We ran r²SCAN+D3(BJ) on a neutral F vacancy in CsSrF3 (R-3c) (30-atom cell) and found that its total spin moment per cell is 1 μ_B and its largest local spin magnetic moment μ_spin is 0.039 μ_B.
When Sr5SSe4 (I4/mmm) is calculated with PET-OMat-S (machine-learned potential), the lowest zone-centre optic mode frequency (negative when imaginary) is 43.21 cm⁻¹.
We ran optB88-vdW on the (11-20) surface of VCoSi (P6_3mc) (d_slab = 3.9 Å) and found that its electronic density of states near the Fermi level (within about 0.2 eV) is 0.969 states/eV per atom.
We ran PBEsol on MgZnGa2Al2O8 (Imm2) and found that its Voigt–Reuss–Hill shear modulus is 90.66 GPa, its modulus of elasticity (Hill average) is 234.5 GPa, its maximum zone-centre phonon frequency ω_max of the modelled cell is 712.7 cm⁻¹, its ZnGaAlO4–MgGaAlO4 mixing energy (Imma endmembers as reference) is -1.787 meV per atom, its VRH Poisson's ratio is 0.293 and its polycrystalline longitudinal sound velocity is 7.962 km/s.
We ran HISS on the (110) surface of Mg3BN3 (magnesium boron nitride) (P4/mmm) (d_slab = 10.9 Å) and found that its computed E_g is 2.01 eV.
When a neutral Ga interstitial in Ga5Al3P3As5 (P3m1) (48-atom cell) is calculated with MS0 (remark: doubtful), the total spin moment per cell is 0.374 μ_B and the largest local spin magnetic moment μ_spin is 0.024 μ_B.
When the (110) surface of NiAlGe (F-43m) (9.9 Å film) is calculated with HSEsol (remark: doubtful), the electronic density of states near the Fermi level (within about 0.2 eV) is 0.236 states/eV per atom.
We ran r²SCAN on a neutral vacant sulfur site (4-fold site) in V4PS8 (F-43m) (26-atom cell, μ_i = μ_i(pure element)) (remark: doubtful: it includes the strain energy of another functional's geometry) and found that its E_form is 1.34 eV.
When URuSb (P-62m) is calculated with LDA, the electronic density of states near the Fermi level (within about 0.4 eV) is 2.034 states/eV per atom, the spin polarisation near the Fermi level is 67.14 % and the largest local spin magnetic moment μ_spin is 1.803 μ_B.
When the (0001) surface of ScPd2In2 (P-3m1) (d_slab = 16.4 Å) is calculated with HSE06 (remark: doubtful), the work function is 3.96 eV.
We ran HSE06 on the (110) surface of RhAg3Zn4 (P4/mmm) (d_slab = 8.6 Å) (remark: doubtful: it includes the strain energy of another functional's geometry) and found that its surface energy σ is 1.15 J/m^2.
When a neutral Mn interstitial in Rb2Mn3S4 (C2/m) (36-atom cell, from the pure elements) is calculated with PBEsol (remark: not the ground state), the E_form is 0.90 eV.
We ran HSE06 on Fe7Co5PdNi (P4mm) (remark: doubtful: the cell isn't fully relaxed) and found that its heat of formation is -0.37 eV atom⁻¹.
When Ba3Si2GeO9 (R-3m) is calculated with mBJ, the m_e* is 0.43 m0.
When a neutral vacant antimony site (8-fold site) in LaAgSb2 (P4/nmm) (32-atom simulation cell) is calculated with rev-vdW-DF2 (remark: doubtful), the electronic density of states near the Fermi level (within about 0.4 eV) is 0.293 states/eV per atom.
We ran r²SCAN on the (100) surface of NbSiSb (P4/nmm) (d_slab = 7.3 Å) and found that its surface energy σ is 1.70 J/m^2.
We ran r²SCAN on La3LuCo2Sn5 (Cm) and found that its mean atomic volume is 25.1 Å³ per atom.
We ran MS-PBEl on the (010) surface of Ti3AuAl2 (Cmmm) (17.6 Å film) and found that its work function is 4.01 eV.
We ran HSE06 on a (010) film of Pt5In (about 12 Å thick, with Cu for the outermost Pt) and found that its electronic density of states near the Fermi level (within about 0.2 eV) is 0.339 states/eV per atom.
When Sc3Mo4 (I4/mmm) is calculated with MACE-MPA-0 (machine-learned potential), the bulk modulus is 112 GPa.
When a neutral Bi vacancy in La3Sn4Bi (I4/mcm) (32-atom cell) is calculated with HSE06, the electronic density of states near the Fermi level (within about 0.4 eV) is 0.477 states/eV per atom.
When an oxygen atom occupying a nitrogen lattice site (site 2 of 3) in In2Ga3N5 (I-4m2) (on 1 of 25 sublattice sites) is calculated with r²SCAN, the computed largest E_g near the Fermi energy is 0.720 eV and the computed gap between the highest occupied and lowest unoccupied levels is 0.000 eV. In experiments on In2Ga3N5 (alloy, P63mc), the band gap is 2.05 eV (film, optical transmission).
When a nickel atom occupying a chromium lattice site in WCr2 (Fd-3m) (on 1 of 16 sublattice sites) is calculated with HSE06 (remark: doubtful: it includes the strain energy of another functional's geometry), the energy of substitution is -0.99 eV.
We ran HSE06+D3(BJ) on Ge3SSe5 (P31m) and found that its computed E_g is 0.54 eV.